Computed values

Task: estimate the optB86b-vdW result for 1T-HfSe2 [P-3m1] (-1.5% biaxial strain in the (0001) plane) (remark: doubtful: the gap is so narrow that the bands may be crossed or inverted).
Answer: computed band gap 0.12 eV
In the lab, unstrained HfSe2 (1T octahedral layered, P-3m1) shows a band gap of 1.13 eV.

Task: estimate the r2SCAN meta-GGA result for orthorhombic Na₂ZnCrF₇ [Imma, no. 74].
Answer: net magnetic moment 0.27 μB per atom

Q: What does AM05 give for rhombohedral Ge₅SiN₈ [R3̄m, no. 166] (remark: doubtful: it includes the strain energy of another functional's geometry)?
A: The formation energy is -0.33 eV per atom.

Q: What does r²SCAN+D3(BJ) give for trigonal W₄S₃Se₅ [P3m1, no. 156] (uniaxial strain ∥ [0001]: +2.25%, transverse dimensions constant)?
A: The mean electron effective mass is 0.41 electron masses.

Task: estimate the WC result for trigonal InBSb₂ [P3m1, no. 156] (6 GPa).
Answer: density of states within about 0.2 eV of the Fermi level 0.449 states/eV per atom and mean Fermi velocity 7.736 10⁵ m/s

Q: What does r2SCAN meta-GGA give for Ti3NbC4 [P-43m] (+1% uniaxial strain along [110])?
A: The density of states within about 0.2 eV of the Fermi level is 0.390 states/eV per atom.

Q: What does GGA-PBEsol give for InAlN2 [P3m1] (remark: without LO-TO splitting)?
A: The highest zone-center phonon frequency is 707 cm⁻¹.

Q: What does vdW-DF-cx give for rhombohedral PdCoSi₄ [R3̄m, no. 166]?
A: The computed band gap is 0.00 eV.

Q: What does GGA-PBE give for trigonal Pd₂Co₂SeSTe₂ [P3m1, no. 156]?
A: The density of states within about 0.2 eV of the Fermi level is 0.789 states/eV per atom.

Q: What does PET-OMat-S (machine-learned potential) give for monoclinic Ge₄SSe₂Te [Cm, no. 8]?
A: The formation energy is -0.18 eV per atom.

Task: estimate the rSCAN result for cubic AlSb.
Answer: Poisson's ratio (Hill average) 0.254, Vickers hardness (empirical estimate) 4.965 GPa, longitudinal speed of sound in a polycrystal 4.866 km/s, transverse speed of sound in a polycrystal 2.796 km/s and elastic Debye temperature 299.7 K
Measurements on it find a Poisson's ratio of 0.33 (zincblende), a Knoop hardness of 4 GPa, a longitudinal speed of sound of 4.85 km/s (298 K), a transverse speed of sound of 2.84 km/s and a Debye temperature of 292 K.

Q: What does DFT-LDA give for hexagonal SnGe [P6₃mc, no. 186]?
A: The formation energy is 0.04 eV per atom.